crystal; symmetry; system; expt.; theory; volume [Å³ per atom]
MnCeO3 perovskite; Pnma; -; -; PBE; 12.2
VYb2O4; P21/c; -; -; r2SCAN+U; 11.8
B8 BaO; -; -; -; HSEsol; 19.7
PtLi2F6; P42/mnm; -; volume = 10.93 Å³/atom (150 K, diffraction); r2SCAN; 10.8
BiSb; Pnma; -; -; r2SCAN+D4; 33.4
RuCrF7; P-1; -; -; r2SCAN+U; 12.4
Al2FeZr5; I4/mcm; -; -; r2SCAN; 20.2
TlAuThTe3; Cmcm; -; -; r2SCAN+rVV10; 32.0
Ga2S3O10F2; P1; -; -; r2SCAN+rVV10; 13.3
CrVP; P4/nmm; spin-paired calculation; -; PBE; 12.2
Tl3SbSe3; R3m; -; -; optB86b-vdW; 31.3
IrTa3B4; Pmmm; spin-paired calculation; -; PBE; 11.0
Mg4TeSe3; I-42m; -; -; HSEsol; 27.5
CsMgN9; R-3m; -; -; r2SCAN; 18.0
orthorhombic perovskite HgKF3; -; -; HgKF3 (Cmmm): volume = 17.15 Å³/atom (diffraction); r2SCAN; 17.2
BiLuTe2S; R3m; -; -; r2SCAN+D4; 30.0
CsPbBiBr6; P312; -; -; r2SCAN+rVV10; 42.0
TaNi2La3O9; P-3m1; -; -; r2SCAN+U; 12.5
V2YCs3O8; P-3m1; -; -; r2SCAN+rVV10; 18.8
Rh3La2Si5; Ibam; -; -; r2SCAN; 17.5
U3PaSb5; P63/mcm; -; -; r2SCAN+rVV10; 27.1
GeAs; C2; -; -; r2SCAN+D4; 23.2
GaCu; R-3m; -; -; r2SCAN+rVV10; 14.5
BeCr2O7; P42/m; no spin; -; r2SCAN+U; 24.9
Li2PoBr6; P-31m; -; -; r2SCAN+rVV10; 28.0
Cd3AsAt3; Pm; -; -; r2SCAN+rVV10; 38.2
Zr3Se2Br6; P-3m1; -; -; r2SCAN+rVV10; 27.8
Co2BiRbO6; Cmcm; spin-paired calculation; -; r2SCAN+rVV10; 15.4
PdVF6; P-1; -; -; r2SCAN+U; 12.9
rutile-type CrO2; -; -; volume = 9.50 Å³/atom (diffraction); r2SCAN+U; 9.5
Ir4TmB4; P42/n; -; -; PBE; 12.8
KCuMn3Se4; Cmme; -; -; PBE; 25.9